Computed values

CrRhF6 (space group R-3) by r²SCAN+U → bulk modulus 56 GPa
triclinic K₃V₅O₁₄ (space group P-1, #2), temperature: 300 by Boltzmann equation in PET-OMat, on a structure that the potential relaxed and DFT didn't → mean lattice thermal conductivity at 300 K by the Boltzmann equation in a learned potential 0.60 W/(m K), lattice thermal conductivity in its best direction at 300 K by the Boltzmann equation in a learned potential 0.65 W/(m K), lattice thermal conductivity in its worst direction at 300 K by the Boltzmann equation in a learned potential 0.53 W/(m K), ratio of the best direction's lattice thermal conductivity to the worst's at 300 K by the Boltzmann equation in a learned potential 1.23, mean lattice thermal conductivity with one isotope of each element at 300 K by the Boltzmann equation in a learned potential 0.60 W/(m K), mean width of the phonons, as a share of their frequency, at 300 K by the Boltzmann equation in a learned potential 5.12 %
rhombohedral CaYTa₂O₃N₃ (space group R3, #146) by HSE06 → calculated band gap 3.1 eV
monoclinic ZrO(O₂) (space group P2₁/m, #11) by HSE06 → calculated least direct gap 5.34 eV
tetragonal NbAs (space group I4₁md, #109) by r2SCAN → bulk modulus 172 GPa [expt.: bulk modulus = 180 GPa (tetragonal, high-pressure XRD)]
orthorhombic YNbB₄ (space group Pmmm, #47), (111) surface plane by r2SCAN → surface energy 2.3 J/m²
LiSrBeSi (space group Cmcm), (100) surface by r²SCAN+rVV10 → surface energy 0.5 J/m²
CsCl-type CaPd (space group Pm-3m), spin-orbit: if heavy by r2SCAN → resistivity at 300 K of a square wire 8 nm wide in r2SCAN, with any correction for spin-orbit coupling 19.3 μΩ cm